tetragonal CdCu2O4 in I41/a; AMSET without the carriers' screening of phonons (r²SCAN's bands fitted to HSE06's, with spin-orbit coupling); POP share of the total electron scattering rate at 300 K (pure crystal): 98 %; thermoelectric power factor (PF) anisotropy ratio, best/worst axis, with electron doping optimised for the best axis (AMSET, T = 300 K): 2.1; AMSET power factor at 300 K and optimal electron doping along the most favourable axis: 10.4 μW/(cm K²); electrical conductivity σ calculated with AMSET for 10¹⁹ cm⁻³ electron doping at 300 K: 26 S/cm; μ_e (n = 10¹⁹ cm⁻³, 300 K, AMSET): 17 cm²/Vs
palmierite-type Ba3Nb2O8, compare: mixture; RPBE against the same mixture relaxed again; E_RPBE(compound) − E_RPBE(competing-phase mixture): -49 meV/atom
rhombohedral OPSmZn in R-3m; DFT-r2SCAN; volume per atom: 17 Å3/atom
hexagonal AlInSe3 in P61; r²SCAN+rVV10; D_calc: 4.74 g/cm³; ΔE vs. competing phases: -13 meV/atom; cohesive energy per atom: 3.75 eV per atom
tetragonal lanthanum oxyfluoride; r²SCAN with independent particles and HSE06's gap; Abbe number V_d: 52.3; polarization anisotropy of the absorption onset: 0.07 eV; ε_∞ (IPA): 3.24; theoretical maximum solar cell efficiency for a film 500 nm thick: 0.0 %; α(589 nm): 0.00 per μm
tetragonal ErGe2Mn2 in I4/mmm; DFT-r2SCAN; formation energy: -0.6 eV per atom
LiCl in P63mc; G₀W₀@r²SCAN, before the exciton; calculated G₀W₀ quasiparticle gap (excitonic effects neglected): 9.37 eV
trigonal copper barium tin selenide (BaCu2SnSe4) in P3121; Boltzmann equation in the hybrid HSE06; relative coherence contribution to the lattice thermal conductivity at 300 K (BTE, HSE06): 19.85 %; κ_L anisotropy (max/min) at 300 K from the HSE06 phonon BTE: 1.01; HSE06-BTE phonon thermal conductivity at 300 K, minimised over all directions: 0.93 W/(m·K); mean relative phonon linewidth at 300 K (BTE, HSE06): 5.83 %; average lattice thermal conductivity at 300 K (HSE06): 0.932 W/(m·K)
triclinic ordered ZrSn0.125Si0.875 in P-1; DFT-r2SCAN; D_calc: 5.91 g/cm³; ΔE vs. competing phases: 50 meV/atom; cohesive energy per atom: 5.98 eV per atom; density of states at the Fermi level: 0.23 per eV per atom
rhombohedral AsCuSSi in R3m, (0001) facet; DFT-r2SCAN (remark: may be polar); surface formation energy: 0.5 J/m2
CaLu2O4 in Fd-3m; DFT-HSE06; formation energy: -3.5 eV per atom
Sr3In2P4 in Pnnm; AMSET without the carriers' screening of phonons (r²SCAN's bands fitted to HSE06's, with spin-orbit coupling); AMSET-calculated hole mobility μ_h at 600 K: 14 cm²/Vs; maximum p-type power factor at 600 K from AMSET: 5.9 μW/(cm K²); Seebeck coefficient calculated with AMSET at 600 K and a hole concentration of 10¹⁹ cm⁻³: 363 uV/K; ZT_max (p-type, T = 600 K, κ_ph assumed): 0.29; hole drift mobility along the second-best axis at T = 600 K from AMSET: 11 cm²/Vs; 1/τ_POP (holes, pure crystal, 600 K): 185.7 per ps
tetragonal Ga5Mn4Ru in P4/m; DFT-r2SCAN; compression modulus: 108 GPa
orthorhombic NdNiSi2 in Cmcm; DFT-r2SCAN; D_calc: 6.26 g/cm³; ΔE vs. competing phases: -32 meV/atom; density of states at the Fermi level: 0.40 per eV per atom
rutile-type silicon dioxide; DFT-r2SCAN; D_calc: 4.27 g/cm³; ΔE vs. competing phases: 143 meV/atom; cohesive energy per atom: 6.33 eV per atom; vs measured: density = 4.287 g/cm³ (stishovite, X-ray density), cohesive energy = 1809.7 kJ/mol (stishovite, 298 K, enthalpy of atomisation from thermochemical data)
cubic F6MgNi in Fm-3m; r²SCAN-L; slope of σ(¹⁹F) vs ΔV/V: -2.88 ppm per %; largest span Ω of the ¹⁹F magnetic shielding tensor: 13 ppm
orthorhombic calcium orthogermanate (Ca2GeO4) in Cmc21; r²SCAN0; high-frequency dielectric constant ε_∞: 3.41; lowest zone-centre optical mode frequency: 43 cm-1; ω_max(Γ) with LO–TO splitting: 794 cm-1
orthorhombic SnTe4Zr in Cmc21; DFT-HSE06; calculated minimum vertical gap between the valence and conduction bands: 0.58 eV
Hf3ZrBN3 in Pm-3m; DFT-r2SCAN; volume per atom: 12 Å3/atom
trigonal Ba4Nb2O9 in P321; DFT-r2SCAN; D_calc: 5.64 g/cm³; ΔE vs. competing phases: -29 meV/atom; cohesive energy per atom: 6.27 eV per atom
rhombohedral CaN2Ta in R-3m, temperature: 300; self-consistent phonons (a learned potential corrected by r²SCAN, on DFT's structure as the potential relaxed it when warm); static ω_min in the supercell (SCPH, r2SCAN-corrected ML potential, T = 300 K): 69 cm-1; lowest cell-doubling ω_static (SCPH, 300 K, r2SCAN-corrected MLP): 69 cm-1; static-limit frequency of the softest q = 0 optical phonon at 300 K from SCPH with a machine-learned force field corrected to r²SCAN: 157 cm-1; degree of anharmonicity at 300 K with zero-point vibrations included (SCPH, ML potential corrected to r2SCAN): 0.23; mean atomic volume at 300 K by SCPH with an r²SCAN-corrected machine-learned force field: 12.15 Å3/atom; SCPH phonon free energy at 300 K using a machine-learned potential corrected to r2SCAN: 34.3 meV/atom
cubic GaNbPt6 in Fm-3m; DFT-r2SCAN; formation energy: -0.5 eV per atom
orthorhombic GaMg2N4Sb in Pmn21; r²SCAN+rVV10; max. AOFM for longitudinal acoustic waves: 4.59 10⁻¹⁵ s³/kg; maximum Brillouin figure of merit n⁷p²/(ρv): 150.9 10⁻⁹ m² s/kg; orientation-averaged dn/dp: -4.73 10⁻³ per GPa; maximum stress-optic constant C: 4.40 per TPa
211 MAX phase AlCNb2; isotropic Eliashberg theory in r²SCAN; T_c (iso. Eliashberg, r2SCAN): 0.1 K; vs measured: superconducting temperature = 0.44 K (roughly)
Pd3Ag5 in Cmmm; r²SCAN+rVV10; volume per atom: 16 Å3/atom
monoclinic CrTe4TiV in Cm, wavelength: 633, thickness: 10; DFT-r2SCAN; volume-normalized absorption cross-section of a small spherical particle in water, averaged over λ = 400–700 nm: 11.6 μm² per μm³; volume-normalized absorption cross-section of a small spherical particle in water, averaged over λ = 700–1350 nm: 5.8 μm² per μm³; mean interband contribution to Im ε between 800 and 2500 nm: 13.9
monoclinic ordered Mg0.6Hg0.4Se in C2; DFT-r2SCAN; static dielectric constant: 11
La7Rh3 in P63mc; DFT-PBEsol; volume per atom: 28 Å3/atom
cubic ordered In0.875Ga0.125Sb in F-43m, (100) facet; r²SCAN+rVV10; surface formation energy: 0.7 J/m2
Ca5VO6 in C2/m; Boltzmann equation in the hybrid HSE06 (remark: without scattering by spins); κ_L anisotropy (max/min) at 300 K from the HSE06 phonon BTE: 1.16; HSE06-BTE phonon thermal conductivity at 300 K, minimised over all directions: 14.87 W/(m·K); average lattice thermal conductivity at 300 K (HSE06): 15.9 W/(m·K)
orthorhombic GeO8Ti3 in Cmmm; r²SCAN+U+rVV10; shear modulus: 126 GPa; modulus of elasticity: 321 GPa
rhombohedral Ga3O7V in R3m; DFT-r2SCAN; total magnetic moment per atom: 0.0 μ_B/atom